* thallium selenoiodide (P4/mnc): HSE theoretical minimum direct energy gap 2.26 eV [lab value: band gap 1.86 eV]
* ZrCl4 (P2/c): PBE+D3 cell length a 6.348 Å, b 7.434 Å, c lattice constant 6.219 Å, angle β between lattice vectors a and c 108.66 ° [lab value: a = 6.361, b = 7.407, c = 6.256 Å (X-ray diffraction, on the paper's own axes)]
* PdCrO₂ delafossite: revTPSS formation energy from the elements -1.38 eV per atom
* La2 S5 Zr1 (Pnma), at the r²SCAN equilibrium geometry: HSE06 with spin-orbit coupling theoretical band-gap energy 1.85 eV
* barium zinc fluoride (Cmc2₁): PBE+D3 (remark: of the electrons alone, at long wavelengths) index of refraction (n) 1.58, birefringence δ 0.0385 [lab value: refractive index 1.5155 (single crystal, middle principal value, along polar a axis (A21am setting))]
* corundum-type V2O3 (R-3c): r2SCAN+D3 longitudinal sound speed 8.09 km s⁻¹, shear wave velocity 4.27 km s⁻¹, Debye temperature TD 662 K [lab value: longitudinal speed of sound 7.517 km/s (α-Al2O3 type (trigonal), single crystal, 273 K, Hill average, ultrasonic pulse), transverse speed of sound 4.058 km/s (α-Al2O3 type (trigonal), single crystal, 273 K, Hill average, ultrasonic pulse), Debye temperature 621.3 K (α-Al2O3 type (trigonal), single crystal, 273 K, from elastic constants, from Hill average moduli, ultrasonic pulse)]
* β-K2SO4-type thallium selenate: optB88-vdW formation energy from the elements -0.92 eV per atom [lab value: formation enthalpy -151 kcal/mol (298 K)]
* Ge1 S3 Sn1 (P2₁/c): MS2 theoretical minimum direct energy gap 1.93 eV [lab value: band gap 2.23 eV]
* FeB-type titanium monoboride: GGA-PBE V/N 10.7 Å^3/atom [lab value: volume 10.67 Å³/atom (diffraction)]
* indium fluoride (R3̄c): r²SCAN formation energy from the elements -2.80 eV per atom [lab value: formation enthalpy -1189 kJ/mol, or -3.081 eV/atom]
* TiBe12 (I4/mmm): GGA-PBE shear modulus (isotropic average) 134 GPa, polycrystalline elastic modulus E 298 GPa, ν_iso 0.108, c11 353 GPa, c12 -0.9 GPa, c13 36.0 GPa [lab value: shear modulus 127 GPa (ceramic, ultrasonic velocity), Young's modulus 294.9 GPa (polycrystal, nanoindentation), Poisson's ratio 0.099 (D2b)]
* α-indium(I) chloride (P2₁3): HSE cell length a 12.569 Å [lab value: a = 12.368 Å (cubic)]
* orthorhombic silicon disulfide (Ibam): r²SCAN cell length a 5.785 Å, b 9.928 Å [lab value: a = 5.564 Å (structure determination, on the paper's own axes)]
* lithium magnesium phosphate (Pnma): HSEsol V/N 9.8 Å^3/atom [lab value: volume 10.05 Å³/atom (diffraction)]
* Hg3 K2 S8 Sn2 (Aea2): r²SCAN theoretical minimum direct energy gap 2.26 eV
* hashemite (barium chromate): HSE06+D3 formation energy from the elements -2.30 eV per atom [lab value: formation enthalpy -1428 kJ/mol (298 K)]
* MnIrSn (F-43m): RPBE m_spin(Mn) 3.64 μB
* double perovskite barium gadolinium niobate (I4/m): GGA-PBEsol theoretical minimum direct energy gap 2.88 eV
* potassium nonahydridorhenate (P6̄2m): DFT-LDA cell length a 9.248 Å, c lattice constant 5.351 Å [lab value: a = 9.61, c = 5.51 Å (single crystal, X-ray diffraction)]
* Na3AlF6 (P21/c): revPBE (remark: of the electrons alone, at long wavelengths) index of refraction (n) 1.36, birefringence δ 0.00161 [lab value: refractive index 1.35 (at 5000 nm), size of the birefringence 0.001 (cryolite, monoclinic, at 589 nm, maximum birefringence)]
* gallium arsenide: r2SCAN+D4 shear modulus (isotropic average) 48.4 GPa, polycrystalline elastic modulus E 120 GPa, ν_iso 0.234, c11 120 GPa, c12 52.5 GPa, c13 52.5 GPa [lab value: shear modulus 46.6 GPa, Young's modulus 117 GPa, Poisson's ratio 0.25, C11 119 GPa (300 K), C12 54 GPa (cubic, single crystal, 298 K, adiabatic)]
* B2 cobalt aluminide (Pm3̄m): PBE+D3 shear modulus (isotropic average) 132 GPa, polycrystalline elastic modulus E 324 GPa, ν_iso 0.224, c11 331 GPa, c12 128 GPa, c13 128 GPa [lab value: Young's modulus 294 GPa (B2)]
* europium diselenide (I4/mcm): r2SCAN+D4 m_spin(Eu) 6.80 μB
* Cr1 O6 Sc3 (R3̄): GGA-PBEsol m_spin(Cr) 2.34 μB